First-principles data

Calculations on YMnInO5 [P4/nmm] with r²SCAN+U (remark: the magnetic order is undecided) yield a net magnetic moment of 0.0 μB/atom.

Calculations on AuSe3 [P2/c] (no spin) with optB86b-vdW yield a density of 7.59 g/cm³ and a states at Fermi level of 0.067 per eV per atom.

Calculations on AsFeSn [#11] with r²SCAN+rVV10 yield a formation energy of 0.0 eV/atom.

With r²SCAN+rVV10, we obtain for NiP2Se7 [P-1] a density of 4.50 g/cm³, an energy above competing phases of 57 meV/atom and a cohesive energy of 3.19 eV/atom.

Calculations on Ag2F2KN2NaO6 [#44] with G0W0 from r²SCAN yield a least direct gap by G0W0 from r2SCAN of 5.42 eV and an excess of the least direct gap over the band gap by G0W0 from r2SCAN of 0.53 eV.

With r²SCAN+rVV10, we obtain for ordered Rb0.5K0.5S [#189] a formation energy of -1.1 eV/atom.

Calculations on NaBi2 [C2/m] with r²SCAN+rVV10 yield a volume of 33 Å³/atom.

With r2SCAN, we obtain for a (110)-oriented surface of AlLi2Pt5 [#71] a surface energy of 1.7 J/m2.

Calculations on AsSbSeTe2 [#12] with r²SCAN+rVV10 yield a calculated least direct gap of 0.75 eV.

Calculations on a (102)-oriented surface of Be4KP3 [#123] with r2SCAN yield a surface energy of 0.5 J/m2.

With r²SCANh, we obtain for Ta3N5 [Cmcm] a formation energy of -1.3 eV/atom. In the lab, it shows a formation enthalpy of -849.8 kJ/mol, or -1.101 eV/atom (powder, high-temperature oxide melt drop solution calorimetry).

With r²SCAN+rVV10, we obtain for Ag5NOPSb [#2] a density of 7.57 g/cm³, an energy above competing phases of 70 meV/atom, a cohesive energy of 3.69 eV/atom and a states at Fermi level of 0.19 per eV per atom.

With r2SCAN, we obtain for Zr12O11 [Pmm2] (no spin) a formation energy of -2.8 eV/atom.

With r2SCAN, we obtain for a (110)-oriented surface of Mn2SnTi [#225] a work function of 4.2 eV.

With r²SCAN+U, we obtain for CrFO4S [#15] a calculated least direct gap of 3.17 eV.

With r²SCAN+rVV10, we obtain for As9Ge3PtSc [#6] a volume of 23 Å³/atom.

Calculations on Mg3OsO6 [Ia-3] with r2SCAN yield a net magnetic moment of 0.2 μB/atom.

Calculations on MgBe2N2 [P-3m1] with PBEsol yield a bulk modulus of 191 GPa.

With r2SCAN, we obtain for InLaLuMg [#216] a shear modulus of 27 GPa and a Young's modulus of 69 GPa.

Calculations on Ge2O7W [#2] with r²SCAN+rVV10 yield a formation energy of -2.0 eV/atom.

With r2SCAN, we obtain for FeSnW2 [#10] (remark: the magnetic order is undecided) a net magnetic moment of 0.6 μB/atom.

With r²SCAN+U, we obtain for FO8PV4 [#85] a calculated band gap of 1.4 eV.

Calculations on O5Si2Ti [#12] with r²SCAN+U yield a calculated least direct gap of 1.06 eV.

With r2SCAN, we obtain for SiTiV2 [#216] a volume of 14 Å³/atom.

Calculations on a (01-13)-oriented surface of CuTe2Y [#156] with r2SCAN yield a surface energy of 0.3 J/m2.

Calculations on F3O3TaTi [#146] with r2SCAN yield a formation energy of -3.4 eV/atom.

With r2SCAN, we obtain for N2TiW [#187] a volume of 10 Å³/atom.

With r²SCAN+U+rVV10, we obtain for MnRhO2(SeO3) [P1] a volume of 12 Å³/atom.

Calculations on BaCuO5Sm2 [#127] with HSE06 (remark: 4f levels left out) yield a calculated band gap of 3.8 eV.

Calculations on Fe12Ga5GeV6 [#47] with r2SCAN yield a bulk modulus of 160 GPa.

Calculations on CuFeO2 [#26] with HSE06 yield a calculated band gap of 1.8 eV. In the lab, CuFeO2 (delafossite, R-3m) shows a band gap of 1.5 eV.

Calculations on Ge7Rb7SiTe12Tl [#146] with r²SCAN+rVV10 yield a net magnetic moment of 0.0 μB/atom.